1. Ga₅Cu₃Ru (I4̄m2, #119), pressurized to 20 GPa: GGA-PBEsol mean atomic volume 14 Å3/atom
2. Co₄Nb₃B₅C₂ (Cmcm, #63): GGA-PBE heat of formation -0.3 eV/atom
3. CuS₂TaO₇ (Cmcm, #63): MACE-MPA-0+D3(BJ) (machine-learned potential) mean atomic volume 14 Å3/atom
4. ordered Al₀.₅Ga₀.₅Te (Cm, #8): HSE06+D3 unit-cell edge length a 7.073 Å, b 12.25 Å, c-axis lattice parameter 8.961 Å, crystal density 4.681 g/cm³, average distance from each atom to its closest neighbor 2.565 Å, β (conventional cell) 105.3 deg
5. Hf4Ga2GeC (P-3m1): HSE computed electronic band gap 0.0 eV
6. C₈H₈Br₄ (P2₁/c, #14): r2SCAN+D3(BJ) minimum first-shell distance around C 1.087 Å, first-shell C bond distance (max.) 1.499 Å
7. In₃PdRh₂Y₃ (P6̄2m, #189): v2-sregTM electronic density of states near the Fermi level (within about 0.2 eV) 0.603 states/eV per atom
8. Heusler Cu₂MnSb: GGA-PBEsol heat of formation 0.3 eV/atom
9. SnNbS₂Se₂ (P3̄m1, #164): r2SCAN+rVV10 electronic density of states near the Fermi level (within about 0.2 eV) 0.360 states/eV per atom
10. Al₂La₄O (I4/mmm, #139): MACE-MPA-0 (machine-learned potential) elastic modulus C44 17.01 GPa, polycrystalline Poisson's ratio ν (Hill average) 0.295, polycrystalline longitudinal sound velocity 3.943 km/s, polycrystalline shear wave velocity 2.126 km/s, θD from elastic constants 232.5 K
11. fergusonite LuNbO4 (C2/c), -2% uniaxial strain along [010]: HSE12s+SOC computed electronic band gap 5.6 eV
12. Zn₄CdMgSe₆ (P3m1, #156), -2.25% [11̄00] uniaxial strain: HSE computed direct gap Eg,dir 1.911 eV, hole effective mass mh* harmonically averaged over directions 0.462 m₀, strain energy 2.718 meV per atom, σ (uniaxial, tension positive) -1.465 GPa
13. Zn₁₂Mn (Im3̄, #204), in the MnAl₁₂ lattice: OFR2 net magnetization 0.3 Bohr magnetons per atom
14. In₄Mg₄Ge (Cm, #8): PET-OMAD-S (machine-learned potential) K0 42 GPa
15. Sn₃NiMn₂ (Cmmm, #65): r²SCAN heat of formation -0.1 eV/atom
16. cubic TiBaO₃ (Pm3̄m, #221): PBEsol+U ⟨ε∞⟩ 6.284, orientationally averaged refractive index in the long-wavelength limit 2.507, double refraction (ne − no) 0.000 [measured: refractive index 2.4 (cubic perovskite, single crystal); TiBaO3 (P4mm): electronic permittivity 5.8 (square of refractive index), size of the birefringence 0.056 (single crystal, at 546 nm, 298 K)]
17. Mn₂N (Pnnm, #58), +2% (001) biaxial strain: WC net magnetization 1.5 Bohr magnetons per atom
18. CuAu₂Y₃Mg₃ (P6̄2m, #189), -1.2% (112̄0) biaxial strain: r²SCAN electronic density of states near the Fermi level (within about 0.2 eV) 0.716 states/eV per atom, strain energy 2.087 meV per atom, average in-plane normal stress (+ tensile, − compressive) -1.297 GPa
19. La2Zr2O7 (Fd-3m), -1.2% biaxial strain in the (111) plane: HSE unit-cell edge length a 10.73 Å, crystal density 6.157 g/cm³, average distance from each atom to its closest neighbor 2.150 Å, minimum first-shell distance around La 2.318 Å, first-shell La bond distance (max.) 2.648 Å, perpendicular strain ε⊥ along the (111) normal 0.881 % [measured: unstrained La2Zr2O7 (Fd-3m): a = 10.795 Å (powder XRD at ambient conditions); unstrained La2Zr2O7 (pyrochlore, Fd-3m): density 6.05 g/cm³ (ceramic, theoretical X-ray density, XRD lattice constant)]
20. Mg2AlBiO6 (R3), -0.8% biaxial strain in the (0001) plane: HSE (remark: doubtful) hole effective mass mh* harmonically averaged over directions 1.881 m₀
21. Ga₃Mn₂ (P3̄m1, #164), alternating spin-up and spin-down (112̄0) planes: BEEF-vdW electronic density of states near the Fermi level (within about 0.4 eV) 0.844 states/eV per atom, maximum spin magnetic moment on a single atom 1.941 μ_B
22. SnTe₂ (R3̄m, #166): rVV10 mean atomic volume 33 Å3/atom
23. MnCO₃ (P2/c, #13), ferromagnetic alignment: SCAN0 maximum spin magnetic moment on a single atom 4.632 μ_B [measured: MnCO3 (calcite, R-3c): ordered moment 5 μB (for Mn)]
24. CoPtCu5 (Cm): LDA electronic density of states near the Fermi level (within about 0.2 eV) 0.735 states/eV per atom, spin polarization around the Fermi energy -52.46 %, maximum spin magnetic moment on a single atom 1.446 μ_B